Computed values

Q: What does SevenNet-l3i5 (machine-learned potential) give for Ta2WCN2 (Pm)?
A: The ΔHf is -0.53 eV/atom.

Task: estimate the MACE-MPA-0 (machine-learned potential) result for beta-Zr.
Answer: volume per atom 23.3 Å³ per atom
Experiment gives it a volume of 23.72 Å³/atom (diffraction).

Q: What does DFT-PBEsol give for InGaN2 (P-4m2) (-3% isotropic strain within the (001) plane)?
A: The lowest optical-branch frequency at the BZ center (negative for an imaginary mode) is 138.5 cm^-1.

Q: What does DFT-PBE give for CuScF4 (R-3m)?
A: The average electron effective mass is 0.62 m₀.

Task: estimate the PET-OMat-S (machine-learned potential) result for Cu3CoN (R3m) (remark: without LO-TO splitting).
Answer: top zone-centre optical mode 707 cm^-1

Q: What does DFT-PBEsol give for PtNiSi (F-43m) (+3% biaxial strain in the (110) plane, other dimensions held)?
A: The calculated energy gap is 0.00 eV.
When unstrained PtNiSi (P-62m) is measured, the band gap is 0 eV (metallic, no gap).

Q: What does optB86b-vdW give for SnGeS3Se (P1) (remark: doubtful)?
A: The harmonic average of the effective mass of holes over crystal directions is 0.981 m₀.

Q: What does SevenNet-l3i5+D3(BJ) (machine-learned potential) give for ScGa2AlO6 (R3)?
A: The ΔHf is -2.60 eV/atom.

Task: estimate the DFT-PBE result for GeSi3C6 (Cm).
Answer: density of states within about 0.2 eV of the Fermi energy 0.163 states/eV per atom

Task: estimate the DFT-PBE result for a nanosheet of WPtS2Se2.
Answer: work function 5.04 eV

Task: estimate the PET-MAD-S 1.6 (machine-learned potential) result for half-Heusler NiZnSb (uniaxially strained by +1.5% along [111]).
Answer: strain energy per atom 1.488 meV atom⁻¹ and σ_uniaxial (tensile > 0) 1.904 GPa

Q: What does GFN1-xTB (tight binding) give for cubic GaN (uniaxially strained by +3% along [111])?
A: The strain energy per atom is 5.902 meV atom⁻¹ and the σ_uniaxial (tensile > 0) is 4.825 GPa.

Task: estimate the DFT-PBEsol result for Te2PbO6 (P2_1/c).
Answer: calculated energy gap 1.67 eV

Task: estimate the revPBE result for Al3SbAs2 (Imm2).
Answer: ΔHf -0.39 eV/atom

Q: What does DFT-PBEsol give for MgNb2O6 (P4_2/mnm) (-1.5% biaxial strain parallel to (001), zero out-of-plane strain)?
A: The harmonic average of the effective mass of holes over crystal directions is 1.811 m₀, the strain energy per atom is 7.040 meV atom⁻¹ and the average in-plane stress (σxx + σyy)/2 (tensile > 0) is -6.316 GPa.

Task: estimate the PET-OMat-S (machine-learned potential) result for MgZnSi2N4 (Pc) (uniaxially strained by +2.4% along [010]).
Answer: volume per atom 10.8 Å³ per atom